Calculated properties

According to r²SCAN, Ca3AuZn3 (space group C2/m) has a cell volume per atom of 24.1 Å^3/atom.

According to r2SCAN+rVV10, K2Bi8S13 (space group C2/m) has a cell volume per atom of 26.8 Å^3/atom.

According to r²SCAN, Ti2ZnSn (space group I4/mmm) has a cell volume per atom of 17.0 Å^3/atom.

At the r²SCAN level, NdPt2 (space group Fd-3m) shows a cell volume per atom of 19.4 Å^3/atom. In experiments on it, the volume is 18.98 Å³/atom (diffraction).

According to r2SCAN+rVV10, CsIn2Sn2Cl7 (space group Imm2) has a cell volume per atom of 32.9 Å^3/atom.

According to r²SCAN, Au8Ge2Bi (space group C2/m) has a cell volume per atom of 20.1 Å^3/atom.

According to r2SCAN+U, NiV2(PO4)3 (space group P-1) has a cell volume per atom of 11.8 Å^3/atom.

According to r2SCAN+rVV10, C4H10N3O5P (space group P-1) has a cell volume per atom of 9.1 Å^3/atom. In the lab, it shows a volume of 9.71 Å³/atom (293 K, diffraction).

According to r²SCAN, Y2MgZn3Ga4 (space group P-4m2) has a cell volume per atom of 18.6 Å^3/atom.

According to r²SCAN, VRuRhGa (space group F-43m) has a cell volume per atom of 13.5 Å^3/atom.

According to r²SCAN, InCr3Te3 (space group P63/m) has a cell volume per atom of 26.0 Å^3/atom.

At the r²SCAN level, KTlW2O8 (space group C2/c) shows a cell volume per atom of 13.2 Å^3/atom.

According to r²SCAN, Sc5Ru4Cu (space group P4/mmm) has a cell volume per atom of 16.4 Å^3/atom.

According to r²SCAN, K3TcO5 (space group P3121) has a cell volume per atom of 17.1 Å^3/atom.

According to r²SCAN, Cu4Au3Al2 (space group P-1) has a cell volume per atom of 14.1 Å^3/atom.

At the r²SCAN level, Sr5Cu4 (space group P63/mcm) shows a cell volume per atom of 30.9 Å^3/atom.

At the r²SCAN level, TlAg4F7 (space group P-1) shows a cell volume per atom of 15.4 Å^3/atom.

At the r²SCAN level, Er2RhSi3 (space group P63/mmc) shows a cell volume per atom of 18.4 Å^3/atom. In the lab, it shows a volume of 18.42 Å³/atom (diffraction).

At the r2SCAN+rVV10 level, CsK3Na2As2 (space group P3m1) shows a cell volume per atom of 33.7 Å^3/atom.

According to r2SCAN+rVV10, calcium diantimonide (CaSb2) (space group P21/m) has a cell volume per atom of 28.7 Å^3/atom.

According to r2SCAN+rVV10, RbAg2TaCl8 (space group P-1) has a cell volume per atom of 25.4 Å^3/atom.

According to r2SCAN+rVV10, RbMgAsI6 (space group P312) has a cell volume per atom of 42.2 Å^3/atom.

At the r2SCAN+U+rVV10 level, Sr2MnBr6 (space group P21/c) shows a cell volume per atom of 29.5 Å^3/atom.

According to r²SCAN, Mg2NbNi3Sb3 (space group Cc) has a cell volume per atom of 18.0 Å^3/atom.